Computed values

formula, symmetry, expt., theory, V/N [Å^3/atom]
tetragonal Sc₄HfN₄, I4/m, -, PBEsol, 13
FeCo4Ni4, I4/mmm, -, r2SCAN, 11
cubic antiperovskite Ca₃AsN, -, Ca3AsN (Pnma): volume = 21.59 Å³/atom (diffraction), r2SCAN+rVV10, 21
triclinic ordered Ba₀.₇₅Sr₀.₂₅MoO₄, P1, -, HSE06, 16